Simulation summary

According to r²SCAN, beta-LiAl has a lattice constant a of 6.341 Å. Measurements on LiAl (Fd-3m) find a = 6.37 Å (δ, cubic).
According to B3LYP, Ca4LaO(BO3)3 (Cm) has a lattice constant a of 8.213 Å, a lattice constant b of 16.228 Å, a lattice constant c of 3.655 Å and a cell angle β of 101.41 degrees. Experiment gives Ca4LaO(BO3)3 (Cm) a = 8.166, b = 16.076, c = 3.631 Å (295 K, powder XRD, on the paper's own axes).